compound	symmetry	system	method	remark	result	measured
B2 CdSc	-	-	SevenNet-l3i5 (machine-learned potential)	-	bulk modulus 61 GPa	-
AuSr2N	#63	-	r2SCAN	-	lattice constant a 3.768 Å; lattice constant b 19.07 Å; lattice constant c 5.253 Å; density 6.798 g/cm³; mean distance to the nearest neighbour 2.694 Å	a = 3.79, b = 19.005, c = 5.244 Å (diffraction, on the paper's own axes)
cubic ZrO2	-	-	r2SCAN	-	volume 11 Å³ per atom	volume = 11.34 Å³/atom (diffraction)
trechmannite (AgAsS2)	-	-	PBE	-	computed band gap 1.0 eV	AgAsS2 (phase not stated): band gap = 2.11 eV (295 K, indirect, polarization parallel to crystal axis, indirect absorption edge)
In3GaSe3S	P3m1	-	HSE06@PBE	-	computed band gap 1.0 eV	-
TiGeO4	#113	(001) in-plane biaxial strain of -2.25%	PBE0	-	computed smallest direct gap 3.966 eV	-
MoTaS2Se2	#187	-	r²SCAN+D3(BJ)	-	density of states within about 0.2 eV of the Fermi level 0.415 states/eV per atom	-
TiSiC2	P63mc	on the lattice of HfSiC2	PBEsol	-	bulk modulus 115 GPa	-
Hg2NBr	R3m	at 4 GPa	PBE+D3(BJ)	-	lattice constant a 3.812 Å; lattice constant c 21.27 Å; density 9.214 g/cm³; mean distance to the nearest neighbour 2.315 Å; shortest distance from Br to its first shell of neighbours 2.813 Å; longest distance from Br to its first shell of neighbours 2.813 Å	-
L12 PdFe3	-	-	PBEsol	-	volume 12 Å³ per atom	volume = 13.91 Å³/atom (diffraction)
VWO4	#65	-	PET-OMat-S (machine-learned potential)	doubtful: it relaxed to a cell whose proportions differ from the given one's by over 8%; without LO-TO splitting	highest zone-center phonon 821 cm⁻¹	-
W2CdMgO8	#3	+1.2% uniaxial deformation along [001]	PBEsol	-	computed smallest direct gap 2.916 eV	-
AgLuNa2I6	#225	-	PBE+D3	-	computed smallest direct gap 2.169 eV	-
PbGe3	#12	-	PET-OMat-S (machine-learned potential)	-	bulk modulus 45 GPa	-
Pb2SrBaO6	#51	Pmma chemical order, 67% hetero-pairs	PBEsol	-	hole mass (harmonic mean over directions) 1.632 m_e; energy relative to the Imm2 order 4.097 meV/atom	-
ZrGeSi4N8	#160	(11-20)-plane biaxial strain: +2%, cell clamped out of plane	GFN1-xTB (tight binding)	-	energy relative to the unstrained cell 11.92 meV/atom; mean in-plane stress, positive in tension 9.400 GPa	-
Sb4Se3Te3	-	sheet, +4.5% biaxial strain in its plane	LAK	doubtful	ionization energy 5.2 eV	-
HfZrSr2O6	#25	-	PBE	-	density 6.234 g/cm³; mean distance to the nearest neighbour 2.192 Å; lattice constant a 4.150 Å; lattice constant b 8.304 Å; lattice constant c 4.181 Å; mean distance from the Hf site to its 5 nearest neighbours 2.065 Å	-
Ti2Ta3C5	#12	-	PBEsol	-	volume 11 Å³ per atom	-
Sn3C2Ge	P3m1	at 6 GPa	PBE	-	density of states within about 0.4 eV of the Fermi level 0.189 states/eV per atom	-
SnGeS2	#8	-	revPBE	-	bulk modulus 29 GPa	-
Ti3ZrO8	#10	-	PBE	without LO-TO splitting	highest zone-center phonon 768 cm⁻¹	-
NiPtPd2Fe4	#12	-	EAM (force field)	-	bulk modulus 158 GPa	-
CuGaInO4	#160	-	CHGNet 0.3.0 (machine-learned potential)	-	volume 12 Å³ per atom	-
TiTaSi2	Immm	+3% biaxial strain in the (010) plane	MACE-MPA-0 (machine-learned potential)	-	energy relative to the unstrained cell 21.77 meV/atom; mean in-plane stress, positive in tension 6.478 GPa	-
ScAlIn2N4	P2/m	-2% biaxial strain in the (001) plane	PET-OMAD-S (machine-learned potential)	-	energy relative to the unstrained cell 12.35 meV/atom; mean in-plane stress, positive in tension -8.997 GPa	-
SnGaCo3S2	#166	-	PBE	doubtful: the gap is so narrow that the bands may be crossed or inverted	computed smallest direct gap 0.204 eV	-
alpha-GeSe	-	+1.5% uniaxial deformation along [001]	rev-vdW-DF2	-	volume 24 Å³ per atom	unstrained GeSe (Pnma): volume = 22.57 Å³/atom (diffraction)
delta-InNi	#221	-	SevenNet-0 (machine-learned potential)	-	formation energy -0.1 eV per atom	InNi (P6/mmm): formation enthalpy = -47.35 kJ/mol (298.15 K, experimental value quoted from Schmid)
PbSi9	#82	-	PBE	-	hole mass (harmonic mean over directions) 0.200 m_e; shear modulus (Hill average) 53.96 GPa; Young's modulus (Hill average) 131.5 GPa; elastic constant C11 140.3 GPa; elastic constant C12 41.70 GPa	-
AlGaIn2S6	#187	at a pressure of 1.5 GPa	r2SCAN	-	change in volume -1.679 %	-
Ca2PCl	#156	-	LDA	-	volume 27 Å³ per atom	-